Simulation summary

formula	symmetry	system	functional	remark	result	experiment
PbSi7	I-42m	-	r2SCAN+rVV10	-	bulk modulus 85 GPa	-
Ag6GeCrS8	Pm	(010) in-plane biaxial strain of +2%, no out-of-plane cell relaxation	PBEsol	-	strain energy per atom 7.727 meV/atom; average in-plane stress (tensile positive) 2.795 GPa	-
Ir4GeSi3	R3	-	MACE-MPA-0 (machine-learned potential)	-	bulk modulus 272 GPa	-
YLuO3	P3m1	-	PBE	-	volume 13.4 Å³/atom	-
Zn7HgTe8	Pm	under biaxial strain of +1.5% in the (010) plane	PBEsol	-	average electron effective mass 0.06 m_e	-
MoWN2	P3m1	-	LDA	doubtful: it includes the strain energy of another functional's geometry	formation energy per atom -0.72 eV per atom	-
4H-SiC	-	relaxed from P63mc	PBE+D3	-	θD from elastic constants 1153 K	Debye temperature 1300 K (4H, 300 K)
ZnO	F-43m	-0.8% uniaxial strain along [111]	PBEsol	-	calculated direct band gap 0.543 eV	unstrained ZnO (zinc blende, F-43m): band gap 3.27 eV
GaInLu2O6	P-6m2	-	PBEsol	-	volume 12.9 Å³/atom	-
rutile-type MgF2	-	under biaxial strain of -0.8% in the (001) plane	PBE	-	strain energy per atom 1.138 meV/atom; average in-plane stress (tensile positive) -1.448 GPa	-
epsilon-TiH2	I4/mmm	-	PET-OMat-S (machine-learned potential)	-	formation energy per atom -0.51 eV per atom	formation enthalpy -144 kJ/mol (the most negative of five values that differ by 15%)
CuAg2Co	Pmm2	3 GPa	PBE	-	DOS within ~0.2 eV of EF 0.915 states/eV per atom; spin polarisation near the Fermi level -66.71 %; largest on-site spin moment 1.604 μB	-